DFT results

Crystal  Space group  Case  Functional  Remark  Result  lab value
HfPt3S8  C2/m  -  rVV10  without LO-TO splitting  maximum zone-center phonon frequency (no LO-TO splitting) 338 cm-1  -
Fe3Co  I4/mmm  neutral Co-on-Fe antisite (site 3 of 3), 32-atom cell  PBEsol+DMFT  -  largest local d moment surviving at long times in the paramagnet 2.094 μB; highest instantaneous on-site magnetic moment of the d electrons 2.493 μB  -
Hf3ZrTiSe9Cl  -  2D sheet, intermediate defect pair  TM  -  density of states N(E) averaged over approximately EF ± 0.4 eV 0.353 states/eV per atom  -
BaCdOS  P63mc  (11-20) surface, 4.2 Å film  PBEsol+D3  doubtful: it includes the strain energy of another functional's geometry  surface formation energy 0.74 J m-2  -
Ti4FeRh(101) surface  P4/mmm  11.4 Å thin film  GGA-PBEsol  -  surface formation energy 2.45 J m-2  -
Mg2SeCl2  P-3m1  -  HSE06+D3(BJ)  -  theoretical VBM–CBM gap 3.99 eV  -
Ta2Ir2AlSb  I-42d  -  GGA-PBEsol  -  K0 199 GPa  -
Nb5Si4  P63/mcm  neutral B interstitial, 36-atom cell, Nb-rich  PET-MAD-S 1.6 (machine-learned potential)  -  E_form 1.44 eV  -
CdSnO3  Pnma  (100) surface, 5.6 Å film  HSE  -  theoretical VBM–CBM gap 2.42 eV  bulk CdSnO3 (Pnma): optical gap 3.0 eV (at an unstated temperature)
Cd4Hg2S3Se3  Pmm2  gold substituting for cadmium (site 4 of 4), 1 in every 8 substituted  HSE  -  theoretical width of the largest electronic gap close to EF 0.672 eV; theoretical E_gap (HOMO-LUMO) 0.000 eV  -
Sr2Pt4Zn3Ga  P-4m2  neutral Pt vacancy (site 1 of 3), 30-atom cell, from the pure elements  GGA-PBEsol  -  E_form 1.56 eV  -
ZnAl2Se2S2  P-42m  -  SevenNet-l3i5 (machine-learned potential)  -  K0 47 GPa  -
AgHg2AlS4(100) surface  I-42m  5.8 Å thin film  DFT-LDA  -  electron affinity χ 4.41 eV  -
Ca2Pd3Ag  R-3m  neutral Ag-on-Pd antisite, 24-atom cell  GGA-PBEsol  -  density of states N(E) averaged over approximately EF ± 0.4 eV 0.403 states/eV per atom  -
TbAl2Ge2(11-20) surface  P-3m1  4.2 Å thin film  r²SCAN  -  magnetic moment per atom 1.19 μB per atom  -
Ca3Cu2Ni2As4  P-3m1  -  DFT-LDA  -  density of states N(E) averaged over approximately EF ± 0.4 eV 0.383 states/eV per atom  -
In8Al  I4/mmm  -  r²SCAN  -  lattice constant a 10.15 Å; c-axis length 4.411 Å; theoretical density 6.904 g/cm3; average distance from each atom to its closest neighbor 3.207 Å; shortest interatomic distance 3.189 Å  -
Sc4IrCu2Al  R-3m  zirconium substituting for scandium (next to 3 Al, 4 Cu, 1 Ir and 6 Sc), 1 in every 16 substituted  GAM  -  density of states N(E) averaged over approximately EF ± 0.4 eV 0.692 states/eV per atom  -
GdNbO4  C2/c  -  HSE  doubtful: it includes the strain energy of another functional's geometry  E_f -3.24 eV atom⁻¹  -
LaYCu2Si2  P-3m1  -  MS-PBEl  -  density of states N(E) averaged over approximately EF ± 0.2 eV 0.369 states/eV per atom  -
MgCd4S5  Cm  chlorine substituting for sulfur (site 2 of 5), 1 in every 15 substituted  HSE  -  theoretical width of the largest electronic gap close to EF 1.957 eV; theoretical E_gap (HOMO-LUMO) 0.000 eV  -
CdAtCl  C2  -  HISS+SOC  doubtful: it includes the strain energy of another functional's geometry  mixing energy relative to CdAt2 and CdCl2 in the I-42d structure 12.89 meV per atom  -
ZnTiN2  Pna21  (010) surface, 6.5 Å film  PBEsol+DMFT  -  largest local d moment surviving at long times in the paramagnet 0.015 μB; highest instantaneous on-site magnetic moment of the d electrons 1.357 μB  -
BaSn3O4  P-62c  bismuth substituting for tin, 1 in every 12 substituted  r²SCAN  -  theoretical width of the largest electronic gap close to EF 0.849 eV; theoretical E_gap (HOMO-LUMO) 0.150 eV  -